First-principles data

L12 Ni3Sn in Pm-3m, Ir substituting for Ni, 1 in 24 by DFT-r2SCAN => energy of substitution 0.28 eV
Ba3 Cu2 O5 S2 Sc2 in I4/mmm, tetragonal, neutral scandium-on-copper antisite defect, 28-atom simulation cell by DFT-r2SCAN (remark: doubtful: the moment doesn't fit the electron count, so bands are partly filled on this k-mesh) => calculated widest band gap in the vicinity of the Fermi level 1.876 eV, calculated occupied-unoccupied gap 0.000 eV; vs observed: undoped Ba3 Cu2 O5 S2 Sc2 (I4/mmm): band gap = 3.27 eV (powder, diffuse reflectance)
Br3 Hg2 Te1 in P2_1/c, monoclinic, neutral lithium interstitial, 24-atom simulation cell by PBE0 (remark: doubtful) => calculated widest band gap in the vicinity of the Fermi level 1.631 eV; vs observed: undoped Br3 Hg2 Te1 (P21/c): band gap = 2.03 eV (optical absorption edge)
Ca6 O2 Si1 Sn1 in P4/mmm, tetragonal by PBE0 (remark: doubtful: it includes the strain energy of another functional's geometry) => E_mix (ref. Ca3SnO and Ca3SiO, both Pm-3m) 3.915 meV atom⁻¹
Mo3 Se4 Te4 W1 in Cm, monoclinic, two-dimensional (2D) nanosheet, 3-layer-thick film by HSEsol => calculated minimum vertical band gap 0.643 eV
FrVTe2 in C2/c, (001) surface, 8.5 Å film by HISS => maximum site-projected spin moment 2.285 μB
SrHfO3 (strontium hafnate) in R-3c, rhombohedral, neutral vacancy on the oxygen sublattice, 30-atom simulation cell by DFT-HSE06 => calculated widest band gap in the vicinity of the Fermi level 3.102 eV, calculated occupied-unoccupied gap 1.819 eV; vs observed: undoped SrHfO3 (cubic perovskite, Pm-3m): band gap = 6.1 eV
Ni1 Si2 Zr1 in Cmcm, orthorhombic, (001) surface, t_film = 3.8 Å by BEEF-vdW (remark: doubtful: it includes the strain energy of another functional's geometry) => γ_surf 1.59 J/m²
Bi1 S4 Tl2 Y1 in P2/m, monoclinic by DFT-HSE06 => calculated widest band gap in the vicinity of the Fermi level 1.387 eV, calculated occupied-unoccupied gap 1.387 eV
Sc4 Si1 Te3 in P2/c, monoclinic, selenium-for-tellurium substitution (site 1 of 3), 1/12 substitution by DFT-HSE06 => DOS within ~0.4 eV of E_F 0.355 states/eV per atom
Ti5Ni7 in P-3m1, (10-10) surface, 8.2 Å film by HISS => calculated band gap 0.00 eV
YScAg4 in Cmmm, (100) surface, 5.1 Å film by r2SCAN+rVV10 => γ_surf 1.26 J/m²
NbCrGaC in P63mc by r2SCAN+rVV10 => DOS within ~0.4 eV of E_F 0.618 states/eV per atom
Sr2NF (strontium nitride fluoride) in Fd-3m, cubic, (001) surface, t_film = 5.3 Å by vdW-DF2 => IP 2.82 eV
B2 Fe2 N3 Y3 in I4/mmm, tetragonal by DFT-PBEsol => lowest zone-center optical phonon frequency (negative if imaginary) 125.2 1/cm
Pt3 S3 Se2 Te1 in P3m1, trigonal, neutral vacancy on the tellurium sublattice, 36-atom simulation cell by HSEsol => DOS within ~0.4 eV of E_F 0.146 states/eV per atom